Computed values

crystal & symmetry & case & experiment & theory & remark & calculated bandgap energy [eV] \\
\hline
RuRh$_{3}$ & Pm-3m, cubic & - & - & PBEsol & - & 0.00 \\
CdPb$_{3}$O$_{4}$ & P4mm, tetragonal & sheet, 1 layer thick & - & LDA & - & 1.42 \\
beta1-NiZn & P4/mmm & (110) surface, 9.4 Å film & - & PW91 & - & 0.00 \\
HgZnSeS & R3m, rhombohedral & - & - & HSE03 & - & 0.54 \\
KAlF$_{4}$ & - & (100) film, ~7 Å thick, indexed on the ordered crystal's axes & - & HSEsol & - & 8.51 \\
HfSSe & P3m1 & sheet, 3 layers & - & HSE06@PBE & - & 1.42 \\
AgBiAsI & R3m, rhombohedral & - & - & HSE06+D3(BJ) & doubtful: the cells may differ in a second way, such as a distortion that only some of them made, so their differences needn't come from the stated change & 0.53 \\
Mg$_{3}$NiC$_{4}$ & Immm, orthorhombic & (010)-oriented surface, thickness t = 10.8 Å & - & PBEsol & - & 0.00 \\
Sn$_{2}$PtS$_{3}$Se$_{3}$ & Cm, monoclinic & sheet, 1 layer thick & - & LDA & - & 0.93 \\
Ge$_{4}$O$_{2}$SeTe & Pm, monoclinic & - & - & optB86b-vdW & - & 0.00 \\
AlSb & F-43m & (110) surface, 6.6 Å film & bulk AlSb (zincblende, F-43m): band gap = 1.58 eV (300 K) & PBE & doubtful: the gap is so narrow that the bands may be crossed or inverted & 0.03 \\
Cd$_{2}$Hg$_{3}$SeTe$_{4}$ & Imm2, orthorhombic & - & - & PBE & - & 0.00 \\
WCrSi4 & Cmmm & (100) surface, 8.9 Å film & - & LDA & doubtful & 0.00 \\
As$_{2}$Se$_{3}$ & P2$_{1}$/c, monoclinic & - & band gap = 1.85 eV & HSE06@PBE & - & 1.55 \\
Janus SnSSe & P3m1 & sheet, 1 layer & SnSSe (alloy, P-3m1): band gap = 1.59 eV (nanostructure, diffuse reflectance) & LDA & - & 0.85 \\
HfSi & - & (100) film, thickness of about 14 Å, with substitution of the outermost Hf by Ti & - & PBE & - & 0.00 \\
BiGaO$_{3}$ & R3c, rhombohedral & (11-20)-oriented surface, thickness t = 11.0 Å & - & PBEsol+D3 & - & 2.34 \\
Pb$_{3}$SO$_{6}$ & P2$_{1}$/m, monoclinic & - & - & HSE06@PBE & - & 3.79 \\
TaVC2 & P4/mmm & (110) surface, 10.8 Å film & - & PBE & - & 0.00 \\
K$_{2}$TaNbO$_{6}$ & R3m, rhombohedral & - & KTa0.5Nb0.5O3 (alloy): band gap = 3.6 eV & HSE06 & - & 3.60 \\
Sn$_{4}$Ge$_{4}$SSe$_{5}$Te$_{2}$ & Pm, monoclinic & - & - & HSE06@PBE & - & 0.80 \\
Co2NiGe & Fm-3m & (110) surface, 5.9 Å film & - & PBEsol & - & 0.00 \\
GeSiO$_{4}$ & Cmmm, orthorhombic & - & - & LDA & - & 3.01 \\
SiGe$_{3}$N$_{4}$O$_{2}$ & P1, triclinic & - & - & HSE06 & - & 4.89 \\